formula & space group & system & theory & remark & result & experimental value \\
\hline
CdB$_2$GeO$_6$ & R$\bar{3}$ & bismuth substituting for cadmium ($\mathrm{Bi_{Cd}}$), sublattice concentration 1/4 & AM05 & - & theoretical widest gap near the Fermi level 3.447 eV; theoretical gap between filled and empty levels 0.000 eV & - \\
HfSnPtS6 & P3m1 & Ge substituting for Sn, 1 in 4 & rVV10 & - & theoretical widest gap near the Fermi level 0.374 eV; theoretical gap between filled and empty levels 0.374 eV & - \\
orthorhombic MgSiN$_2$ & - & rhodium substituting for magnesium ($\mathrm{Rh_{Mg}}$), sublattice concentration 1/8 & GGA-PBEsol & doubtful & theoretical widest gap near the Fermi level 1.019 eV & undoped MgSiN2 (wurtzite-type superstructure, orthorhombic, Pna21): band gap = 5.6 eV (powder, X-ray absorption and emission spectroscopy) \\
wolframite-type ScTaO$_4$ & P2/c & hafnium substituting for tantalum ($\mathrm{Hf_{Ta}}$), 12.5% Hf-doped & HSE & - & theoretical widest gap near the Fermi level 4.878 eV; theoretical gap between filled and empty levels 0.447 eV; net spin moment of the cell 1 μB; largest spin moment on one atom 0.392 μB & - \\